| Formula | Symmetry | System | Method | Remark | Result | measured |
|---|---|---|---|---|---|---|
| Fe1 O6 Sr2 U1 | No. 14 | - | r2SCAN+U | - | volume per atom 14 Å³/atom | - |
| (001) Co14 Pt1 surface | No. 136 | - | r²SCAN | - | E_vac − E_F 4.6 eV | - |
| β-YF3 | - | - | HSE | - | calculated energy gap 10.3 eV | - |
| (10-11) Al2 Hf5 N3 surface | No. 166 | - | r2SCAN+rVV10 | - | specific surface energy 2.3 J/m² | - |
| (130) Ba1 Li1 O3 Y1 surface | No. 63 | - | band alignment in G0W0 (on r2SCAN's bands) | - | G0W0 ionization potential of the most stable surface 5.35 eV; E_vac − E_CBM (G0W0, most stable face) 0.08 eV | - |
| rock-salt CoO | Fm-3m | - | HSE | - | calculated minimum direct band gap 4.22 eV | - |
| La1 N2 Sr1 | No. 12 | - | HSE | - | calculated energy gap 0.0 eV | - |
| (0001) Cu3 Li1 Ni2 surface | No. 166 | - | RPBE | relaxed again to a volume 9% larger than its try's | DFT (RPBE) adsorption energy for O* 0.475 eV; RPBE-calculated adsorption energy E_ads for OOH 3.15 eV; ΔE_O* − ΔE_OOH* from RPBE -2.68 eV | - |
| (001) Er1 Ge1 Ti1 surface | No. 129 | - | r²SCAN | - | E_vac − E_F 2.8 eV | - |
| Ba1 O2 Zn1 | No. 152 | - | the study of doping limits (r2SCAN, against HSE06's band edges) | - | E_CBM − E_pin for n-type doping 0.43 eV; p-type doping limit relative to the valence band maximum 0.45 eV | - |
| NaGdGeO4 | Pnma | - | PBEsol ΔSCF, scaled to measurement | - | estimated lowest 4f→5d absorption energy of Ce³⁺ 3.35 eV | - |
| La2 O5 Ti1 | No. 63 | - | HSE | - | magnetization M 0.0 μ_B/atom | - |
| Pr2(CN2)3 | C2/m | - | r²SCAN | 4f moments left out | magnetization M 0.0 μ_B/atom | - |
| As16 Ba7 Ca1 S32 | No. 1 | - | HSEsol | - | volume per atom 26 Å³/atom | - |
| FeSi-type RuSi | No. 198 | O_{i} | the study of a defect (r2SCAN, against HSE06's band edges) | - | E_f(defect) at E_F = (E_V + E_C)/2 for the most favorable chemical potentials 4.63 eV; midgap interstitial formation energy E_form relative to the elemental phase 0.76 eV | - |
| Bi2 Ge3 O9 | No. 176 | - | r²SCAN | - | calculated density 6.16 g/cm3; energy relative to competing phases 21 meV/atom; E_coh 4.63 eV per atom | - |
| Au1 In31 Sb32 | No. 215 | - | r2SCAN+rVV10 | - | calculated density 5.76 g/cm3; energy relative to competing phases 16 meV/atom; E_coh 2.92 eV per atom; electronic density of states at the Fermi level N(E_F) 0.23 per eV per atom | - |
| La5Pb4 | Pnma | - | r²SCAN | the magnetic order is undecided | magnetization M 0.1 μ_B/atom | - |
| ZnGaAlO4 | Imma | - | a hybrid's calculation of manganese's light (HSE06 ΔSCF on r2SCAN+U's structure, scaled to measurement) | - | Mn²⁺ emission energy 2.406 eV | - |
| Zr2AlSi | Amm2 | - | r²SCAN | - | volume per atom 19 Å³/atom | - |
| Cd1 Cl2 Cs1 N1 O3 | No. 194 | - | G₀W₀@r2SCAN | - | calculated E_g^G₀W₀ 7.37 eV | - |
| B2 H2 In2 K2 O18 P4 | No. 2 | - | DD-RSH-CAM with spin-orbit coupling | - | calculated energy gap 9.1 eV | - |
| O4 Sn1 V1 | No. 65 | - | r2SCAN+U | - | calculated density 5.91 g/cm3; energy relative to competing phases 27 meV/atom | - |
| Ni1 Pt2 Te2 | No. 15 | - | r2SCAN+rVV10 | - | volume per atom 18 Å³/atom | - |
| Ba2 Hf7 O16 | No. 148 | - | PBE0 | - | E_g^PBE0 6.46 eV | - |
| Br2 Cl1 Cs1 Pb1 | No. 63 | - | HSEsol | - | calculated energy gap 3.7 eV | Br2 Cl1 Cs1 Pb1 (phase not stated): band gap = 2.57 eV (polycrystal) |
| chalcopyrite ZnSiP2 | I-42d | - | r2SCAN+rVV10 | - | calculated density 3.44 g/cm3; energy relative to competing phases -161 meV/atom; E_coh 3.79 eV per atom | density = 3.39 g/cm³ (X-ray) |
| (100) Al8 Cu4 Nd1 surface | No. 139 | - | r²SCAN | - | specific surface energy 1.1 J/m² | - |
| (10-10) ordered Hf0.75Zr0.25N surface | No. 194 | - | RPBE | - | adsorption energy of intact N2 (RPBE) -0.86 eV | - |
| HfSiO4 | I41/amd | - | r²SCAN | - | Wulff shape elongation 1.45; particle flatness (Wulff model) 1; area fraction of the dominant facet family in the Wulff shape 54 %; average surface energy of the equilibrium crystal shape 1.418 J/m²; 5 nm particle formation energy -3.341 eV per atom; sphericity of the equilibrium crystal shape 0.89 | - |
| (001) Cu2 Hg1 Se1 Si1 Te3 surface | No. 8 | - | r²SCAN | may be polar | specific surface energy 0.7 J/m² | - |
| YMg4Pd | Cmcm | - | r2SCAN+rVV10 | - | incompressibility 51 GPa | - |